DFT results

At the vdW-DF3-opt2, Reuss's bound, as under hydrostatic pressure level, InO4V-III shows a bulk modulus of 74 GPa. In experiments on it, the bulk modulus is 69 GPa (powder, synchrotron X-ray diffraction in a diamond-anvil cell). According to PBE0, AuSi3Sr (space group I4mm) has a volume of 19.3 Å³ per atom. At the PBE+D3 level, B2H4O4 (space group P21/c) shows a volume of 9.1 Å³ per atom. In experiments on B2H4O4 (P21/c), the volume is 8.98 Å³/atom (273 K, diffraction). At the vdW-DF2 level, As2In2Sr (space group P63/mmc) shows a formation energy of -0.65 eV per atom.